Computed values

Q: What does PBEsol give for the (101) facet of KFe$_2$As$_2$ in I4/mmm, no. 139 (7.1 Å thick film)?
A: The net magnetic moment μ is 0.63 Bohr magnetons per atom.

Q: What does PBEsol give for NbWS$_2$Se$_2$ in P3m1, no. 156?
A: The DOS near E$_F$ (about ±0.4 eV) is 0.385 states/eV per atom.

Task: estimate the LDA result for the (001) facet of cotunnite strontium difluoride (3.7 Å thick film).
Answer: calculated band-gap energy 7.50 eV

In the lab, ZnS (zincblende, F-43m) shows an electron affinity of 3.9 eV.
Task: estimate the PBE result for the (001) facet of ZnS (zinc monosulfide) in P4$_2$/mnm, no. 136 (7.6 Å thick film).
Answer: conduction band minimum below the vacuum level 3.53 eV

Q: What does PBEsol give for the (11$\bar{2}$0) facet of In$_2$Al$_3$As$_5$ in R3m, no. 160 (4.1 Å thick film)?
A: The conduction band minimum below the vacuum level is 3.74 eV.

Q: What does r²SCAN+rVV10 give for an ultrathin sheet of GeH (germanium monohydride) in P$\bar{3}$m1, no. 164 (3 ML)?
A: The conduction band minimum below the vacuum level is 3.61 eV.

Q: What does PBE give for an ultrathin sheet of Mo$_3$WTe$_8$ (remark: doubtful)?
A: The enthalpy of formation is -0.23 eV per atom.

Task: estimate the LDA result for the (110) facet of Fe$_2$Ni in Cmme, no. 67 (3.5 Å thick film).
Answer: DOS near E$_F$ (about ±0.2 eV) 1.133 states/eV per atom, spin polarisation in the vicinity of the Fermi level -60.98 % and highest spin moment of any atom 2.819 Bohr magnetons

Q: What does MACE-MPA-0 (machine-learned potential) give for Sr$_2$HfZrO$_6$ in C2/m, no. 12?
A: The incompressibility is 154 GPa.

Q: What does PBEsol give for Hf replacing Ti ($\mathrm{Hf_{Ti}}$) in ZrTiN$_2$ in P$\bar{6}$m2, no. 187 (with 25% hafnium)?
A: The DOS near E$_F$ (about ±0.4 eV) is 0.296 states/eV per atom.

Q: What does PW91 give for Hf$_7$ZrC$_8$ in P4/mmm, no. 123?
A: The DOS near E$_F$ (about ±0.4 eV) is 0.135 states/eV per atom.

Task: estimate the PBEsol result for LuReNiAl in F$\bar{4}$3m, no. 216.
Answer: DOS near E$_F$ (about ±0.2 eV) 0.803 states/eV per atom, average Fermi velocity 3.963 10⁵ m/s, G$_{Hill}$ 46.90 GPa, polycrystalline Young's modulus (Hill) 127.7 GPa, elastic modulus C$_{11}$ 199.9 GPa and elastic modulus C$_{12}$ 130.2 GPa

Q: What does PET-OMAD-S (machine-learned potential) give for the (100) facet of TaVO$_5$ in Pmn2$_1$, no. 31 (7.5 Å thick film)?
A: The surface energy per unit area is 0.44 J/m^2.

Task: estimate the r2SCAN result for the (010) facet of Sn$_2$Ge$_4$Se$_3$Te$_3$ in Cm, no. 8 (18.8 Å thick film).
Answer: conduction band minimum below the vacuum level 4.06 eV

Task: estimate the PBEsol result for the (010) facet of SnHfS$_3$ in Pnma, no. 62 (7.4 Å thick film).
Answer: ionization energy 5.87 eV

Task: estimate the PBE result for Hg substituting for Al (site 1 of 2) in Li9Al4 in P-1 (1 in 8) (remark: doubtful: it includes the strain energy of another functional's geometry).
Answer: substitution energy E$_{sub}$ -0.36 eV

Task: estimate the LDA result for an ultrathin sheet of Mo$_2$S$_3$Se in C2/m, no. 12 (2 ML).
Answer: conduction band minimum below the vacuum level 4.51 eV

Experimentally, TiO2 (P42/mnm) has a volume of 10.40 Å³/atom (diffraction).
Task: estimate the r2SCAN result for TiO$_2$ (titanium(IV) oxide) in Pnma, no. 62.
Answer: volume per atom 16.5 Å³/atom

Task: estimate the PBE+D3(BJ) result for As replacing S ($\mathrm{As_{S}}$) in TaMoS$_2$Te$_2$ in P$\bar{6}$m2, no. 187 (substituted fraction x = 1/8).
Answer: unit-cell parameter a 3.405 Å, lattice parameter c 12.63 Å, mean dopant-site bond length (CN = 3) 2.597 Å and atomic volume change ΔΩ/Ω$_0$ 0.274 %

Task: estimate the r2SCAN result for a sheet of SnSSe (remark: doubtful).
Answer: ionization energy 6.54 eV

Q: What does PBE0@PBE give for a neutral In-on-Al antisite defect ($\mathrm{In_{Al}}$) (site 1 of 3) in In$_2$Al$_3$Sb$_5$ in Cm, no. 8 (supercell of 30 atoms)?
A: The calculated largest gap near E$_F$ is 1.466 eV and the calculated HOMO-LUMO energy gap ΔE$_{HL}$ is 1.466 eV.

Task: estimate the r²SCAN+rVV10 result for a neutral In-on-Al antisite in CdInAlO4 in R3m (28-atom cell).
Answer: calculated largest gap near E$_F$ 1.460 eV and calculated HOMO-LUMO energy gap ΔE$_{HL}$ 1.460 eV

Q: What does PBE give for a neutral Ge-on-Sn antisite defect ($\mathrm{Ge_{Sn}}$) in Si$_2$GeSn in R3m, no. 160 (supercell of 52 atoms)?
A: The mean outward relaxation of the nearest neighbours around the defect is -0.140 Å and the maximum host-atom displacement is 0.142 Å.

Task: estimate the PBEsol result for Hf$_4$Sc$_2$FeSb$_2$ in Amm2, no. 38.
Answer: density 10.09 g/cm3, mean nearest-neighbour (NN) spacing 2.740 Å, unit-cell parameter a 3.624 Å, b lattice parameter 13.08 Å, lattice parameter c 7.657 Å and average distance from Sc to its 2 nearest neighbors 2.625 Å

Q: What does r2SCAN give for In2PAs in P3m1?
A: The volume per atom is 27.1 Å³/atom.

Q: What does SevenNet-l3i5+D3(BJ) (machine-learned potential) give for a neutral vacant P site ($\mathrm{Vac_{P}}$) (site 5 of 6) in InGa$_5$P$_6$ in P1, no. 1 (24-atom supercell, referenced to the pure elements)?
A: The defect formation enthalpy ΔH$_f$ is 1.77 eV.

Q: What does MACE-MPA-0 (machine-learned potential) give for the (001) facet of ε-iron monosilicide in P2$_1$3, no. 198 (11.2 Å thick film)?
A: The surface energy per unit area is 2.09 J/m^2.

Q: What does PBEsol give for a neutral N-on-Li antisite defect (N_Li) in rhombohedral lithium nitrate in No. 167 (40-atom cell) (remark: doubtful)?
A: The highest spin moment of any atom is 1.345 Bohr magnetons.

Q: What does PBE give for the (010) facet of NbW$_2$ in Fmmm, no. 69 (6.8 Å thick film)?
A: The mean nearest-neighbour (NN) spacing is 2.747 Å, the slab thickness d between the centres of the outermost atoms is 4.668 Å and the shortest nearest-neighbor distance is 2.711 Å.

Q: What does PET-MAD-S 1.6 (machine-learned potential) give for the (001) facet of NbH (niobium monohydride) in I4/mmm, no. 139 (11.8 Å thick film)?
A: The surface energy per unit area is 2.63 J/m^2.

Q: What does LDA give for ilmenite CdSnO3 in R-3?
A: The volume per atom is 12.6 Å³/atom.

Task: estimate the LDA result for an ultrathin sheet of BN (boron nitride) in P$\bar{6}$m2, no. 187 (5 ML).
Answer: ionization energy 6.07 eV